{"formula": "sphalerite-type CdTe", "case": "(110) surface, 7.0 Å slab", "xc": "LDA", "ionization potential (IP) [eV]": 5.37, "lab value": "ionisation energy = 5.78 eV ((110) face)"}
{"formula": "zincblende GaN", "case": "(110) surface, 6.4 Å slab", "xc": "PBE", "ionization potential (IP) [eV]": 5.77, "lab value": "GaN (P63mc): ionisation energy = 7.5 eV (p-type; sum of electron affinity and band gap)"}
{"formula": "InAl₂Sb₃", "sg": "P1", "case": "neutral Al on the In site (site 2 of 2), 24-atom supercell", "xc": "HSE03", "theoretical max. energy gap near EF [eV]": 1.421, "theoretical highest occupied to lowest unoccupied eigenvalue gap [eV]": 1.421}
{"formula": "Ge2SeS", "sg": "Pmc21", "case": "sheet, 2 layers", "xc": "LDA", "remark": "doubtful", "ionization potential (IP) [eV]": 4.82, "lab value": "Ge2SeS (alloy, Pnma): ionisation energy = 5.6 eV (XPS)"}
{"formula": "Cs₂TiF₆", "sg": "P-3m1", "xc": "HSE06", "theoretical max. energy gap near EF [eV]": 7.170, "theoretical highest occupied to lowest unoccupied eigenvalue gap [eV]": 7.170}
{"formula": "TaIrSi", "sg": "Pnma", "case": "(010) surface, 3.8 Å film", "xc": "PBEsol", "surface energy γ [J m-2]": 2.79}
{"formula": "Hf₄Co₇Ge₆", "sg": "Im-3m", "case": "neutral Hf on the Co site (6-fold site), 34-atom supercell", "xc": "PBE", "mean density of states in a window of roughly ±0.4 eV centred on EF [states/eV per atom]": 0.504}
{"formula": "Zn2Mn3O8", "sg": "P63mc", "xc": "PBE", "remark": "doubtful: it includes the strain energy of another functional's geometry", "ΔEf [eV per atom]": -1.64}
{"formula": "ordered NaCl₀.₇₅Br₀.₂₅", "sg": "Immm", "case": "neutral Br monovacancy, biaxially strained by -0.75% in the (100) plane, cell of 32 atoms", "xc": "PBE", "largest atomic spin magnetic moment [μB]": 0.014}
{"formula": "LiOH", "sg": "P4/nmm", "case": "nanosheet, 1 monolayer", "xc": "HSE06@PBE", "ionization potential (IP) [eV]": 6.56}
{"formula": "monoclinic InTaO₄", "case": "neutral In on the Ta site, 24-atom host supercell, chemical potentials taken from the elemental phases", "xc": "MACE-MPA-0+D3(BJ) (machine-learned potential)", "formation enthalpy [eV]": 8.39}
{"formula": "monoclinic Cu₂SnS₃", "case": "(010) surface, 11.4 Å slab", "xc": "PBEsol", "remark": "doubtful: the gap is so narrow that the bands may be crossed or inverted", "theoretical electronic band gap [eV]": 0.11}